DFT results

[HSE06+D3(BJ)] chalcopyrite CdGeAs2, (110) slab, 8.4 Å film: electron affinity χ = 4.1 eV
[DFT-PBE] zinc-blende GaN (space group No. 216), (110) slab, 9.7 Å film: electron affinity χ = 4.3 eV [expt.: GaN (P63mc): electron affinity 4.1 eV]
[DFT-PBE] TlGaSe2 (space group No. 140), (100) slab, 15.6 Å film: electron affinity χ = 4.9 eV
[HSE06@PBE] monoclinic Ga2O3, (100) slab, 11.9 Å film: electron affinity χ = 4.4 eV [expt.: electron affinity 4 eV (single crystal, (100) face, photoemission spectroscopy)]
[rVV10] AlGa2N3 (space group No. 42), sheet, 3 layers: electron affinity χ = 3.8 eV
[HSE06@PBE] stishovite (SiO2) (space group No. 136), (001) slab, 5.4 Å film: electron affinity χ = 3.2 eV [expt.: SiO2 (amorphous): electron affinity 0.9 eV (298 K)]
[DFT-PBEsol] SnGeN2 (space group No. 46), (010) slab, 7.8 Å film: electron affinity χ = 3.6 eV
[DFT-PBEsol] LaSi2TaO8 (space group No. 119), (100) slab, 3.4 Å film: electron affinity χ = 4.9 eV
[revTPSS] BN (space group F-43m), (110) surface, 6.4 Å film: electron affinity χ = 4.3 eV [expt.: BN (cubic, F-43m): electron affinity -0.3 eV]
[HSE06@PBE] BaAg2S2 (space group P-3m1), (11-20) surface, 6.6 Å film: electron affinity χ = 2.6 eV
[DFT-PBEsol] zircon-type BiVO4, (110) slab, 10.5 Å film: electron affinity χ = 5.2 eV
[PBE+D3] Li3AlGa2S6 (space group No. 5), sheet, 1 layer: electron affinity χ = 4.2 eV
[HSE06@PBE] MgZn3O4 (space group Amm2), (010) surface, 11.7 Å film (remark: doubtful: the k-points may have missed a band edge, or a crossing of bands): electron affinity χ = 6.1 eV
[PBE+D3(BJ)] HfZrS2Se2 (space group No. 8), sheet, 3 layers: electron affinity χ = 5.2 eV
[HSE06+D3(BJ)] In2AlAs2Sb (space group No. 44), (100) slab, 6.5 Å film: electron affinity χ = 4.4 eV
[DFT-HSE06] VCrP2Se8 (space group No. 5), sheet, 2 layers (remark: doubtful: this k-mesh is coarse for a metal): electron affinity χ = 4.6 eV
[DFT (LDA)] InGaSSe (space group No. 156), sheet, 2 layers (remark: doubtful): electron affinity χ = 4.6 eV
[rev-vdW-DF2] TaNbAsP (space group Imm2), (010) surface, 3.4 Å film: electron affinity χ = 5.0 eV
[DFT-HSE06] Te2GeO6 (space group No. 14), (010) slab, 13.8 Å film: electron affinity χ = 3.8 eV
[MS2] Ga8Se5S3, sheet: electron affinity χ = 3.7 eV
[DFT-HSE06] Sn2S3Se (space group No. 8), sheet, 2 layers: electron affinity χ = 5.0 eV
[DFT-HSE06] HfSe3, sheet: electron affinity χ = 4.8 eV
[DFT (LDA)] rock-salt CsCl (space group No. 225), (110) slab, 4.9 Å film: electron affinity χ = 1.5 eV
[DFT (LDA)] Cs2ZrF6 (space group No. 164), (10-10) slab, 10.7 Å film: electron affinity χ = 0.8 eV